{"formula": "AlB2N3", "sg": "P3m1", "xc": "r2SCAN", "theoretical band gap Eg [eV]": 3.67}
{"formula": "In2AlGaAs2P2", "sg": "Pmm2", "case": "2 + 2 superlattice", "xc": "PBEsol", "theoretical band gap Eg [eV]": 0.61}
{"formula": "VTe₂ (vanadium ditelluride)", "case": "2D slab, 180°-twisted bilayer, Te-on-Te stacking", "xc": "rev-vdW-DF2", "remark": "doubtful: the gap is so narrow that the bands may be crossed or inverted", "theoretical band gap Eg [eV]": 0.07}
{"formula": "In3NPSb", "sg": "P3m1", "xc": "HSE06", "theoretical band gap Eg [eV]": 0.00}
{"formula": "Bi2S3", "case": "sheet, two layers, parallel, S over a deeper S", "xc": "LDA (VWN)", "theoretical band gap Eg [eV]": 0.71}
{"formula": "InGaPAs", "sg": "Pmm2", "xc": "LDA", "theoretical band gap Eg [eV]": 0.00}
{"formula": "Al₂InGaP₂As₂", "sg": "R3m", "case": "1/1 superlattice", "xc": "PBE0", "remark": "doubtful: differences from other cells or methods may come from unequal k-meshes, smearings or other settings", "theoretical band gap Eg [eV]": 2.32}
{"formula": "ZrNBr (zirconium nitride bromide)", "case": "2D slab", "xc": "PBE+D3(BJ)", "theoretical band gap Eg [eV]": 1.66}
{"formula": "MoSTe", "case": "sheet, two layers, parallel, S over Mo", "xc": "PBEsol", "remark": "doubtful: the gap is so narrow that the bands may be crossed or inverted", "theoretical band gap Eg [eV]": 0.09}
{"formula": "TiS2", "case": "sheet", "xc": "HSE06", "theoretical band gap Eg [eV]": 0.58}
{"formula": "CuAu-ordered Ga₂PAs", "sg": "P-4m2", "xc": "PBEsol", "theoretical band gap Eg [eV]": 1.05, "expt.": "Ga2PAs (alloy, F-43m): band gap 2.0 eV (300 K)"}
{"formula": "Mo₂SSe₃", "sg": "P3m1", "xc": "HSE03", "theoretical band gap Eg [eV]": 1.00}